Calculated properties

ZnAlInTiO₆ (R3) by r2SCAN+D3(BJ) -> ΔEf -2.58 eV/atom
ordered Mg₀.₂₅Cd₀.₂₅Zn₀.₅S (P4̄2m), under biaxial strain of +2% in the (001) plane, other dimensions fixed by DD-r2SCANH -> calculated smallest valence-to-conduction band gap at the same k-point 3.623 eV
Ti₃Fe₆InGa₂ (Immm) by DFT-PBEsol -> alloy formation enthalpy from the Fm3̄m parent compounds TiFe₂In and TiFe₂Ga 9.457 meV per atom, Poisson's ratio (Voigt–Reuss–Hill average) 0.280, vL (polycrystal) 6.452 km/s, polycrystalline transverse sound velocity 3.569 km/s, Debye characteristic temperature from elastic data 511.3 K
spinel ZnIn2O4 (Fd-3m) by DFT-HSE06 -> calculated VBM–CBM gap 2.95 eV
ZrCu₂Ni₂Ga (Imm2) by PET-OMat-S (machine-learned potential) -> Hill-averaged shear modulus GH 54.92 GPa, Young's modulus (Voigt–Reuss–Hill average) 146.5 GPa, maximum zone-centre phonon frequency ω_max of the modelled cell 359.7 1/cm, Poisson's ratio (Voigt–Reuss–Hill average) 0.334, vL (polycrystal) 5.149 km/s, polycrystalline transverse sound velocity 2.572 km/s
Sc₂NiBi (Amm2) by DFT-HSE06 -> lowest zone-centre optic mode frequency (negative when imaginary) 80.07 1/cm
Sc2MoO6 (I-42m) by PET-OMat-S (machine-learned potential) -> lowest zone-centre optic mode frequency (negative when imaginary) 97.13 1/cm
MgTiN₂ (Pmmn) by PET-OMAD-S (machine-learned potential) (remark: without LO-TO splitting) -> highest Γ-point phonon frequency 864 1/cm
LiYPtSi (F4̄3m) by AM05 -> atomic volume 16.3 Å³/atom
Hf₂TaVC₄ (I4/mmm) by rMS-RPBEl (remark: doubtful: it includes the strain energy of another functional's geometry) -> ΔEf -0.69 eV/atom
Lu₂C₃N₆ (R3̄c) by DFT-PBEsol -> static k value 8.8
zircon-type hafnium orthosilicate by PET-OMAD-S (machine-learned potential) -> B0 222 GPa
HfZrTiTe₆ (P3m1) by rVV10 -> elastic constant C33 44.56 GPa, elastic constant C44 15.08 GPa, Poisson's ratio (Voigt–Reuss–Hill average) 0.241
MgPt₂In (I4/mmm), +1.5% biaxial strain parallel to (001) by DFT-r2SCAN -> strain perpendicular to the (001) plane -1.750 %
Li₂CdGeBr₆ (R3) by optB88-vdW -> hole effective mass (harmonic mean over directions) 1.450 mₑ, Hill-averaged shear modulus GH 11.12 GPa, Young's modulus (Voigt–Reuss–Hill average) 29.48 GPa, elastic constant C11 43.31 GPa, elastic constant C12 21.44 GPa
HfRh₄Zn₂Al (P4/mmm) by TM -> atomic volume 14.0 Å³/atom
CuPd (P3m1), lattice fixed to that of RhPd by DFT-r2SCAN -> basal-plane ρλ 6.794 10⁻¹⁶ Ω m², c-axis resistivity–mean free path product 14.82 10⁻¹⁶ Ω m²
chalcopyrite CuGaTe2 (I-42d) by rVV10 -> calculated VBM–CBM gap 0.21 eV; vs lab value: band gap = 1.24 eV (at about 300 K)
Sr₃Ti₂SnO₉ (P3̄m1), ε_[112̄0] = -2.4%, uniaxial by DFT-r2SCAN -> E_strain 6.353 meV per atom, axial stress under uniaxial loading (tensile positive) -6.874 GPa
ScCuSe₂ (R3̄m) by DFT (LDA) -> atomic volume 23.4 Å³/atom
ordered ScAgAl₀.₅Ga₀.₅ (Amm2) by DFT (LDA) -> DOS near EF (about ±0.4 eV) 0.676 states/eV per atom
Fr₃Cs₃H₂F₄ (C2/m) by DFT-r2SCAN -> atomic volume 29.7 Å³/atom
GaAlBP₃ (P3m1), -0.75% biaxial strain parallel to (0001) by GW (G0W0 from HSE06) -> calculated VBM–CBM gap 1.84 eV
Y₃Lu₃Ru₄In₂ (I4/mmm) by DFT-HSE06 -> ΔEf -0.58 eV/atom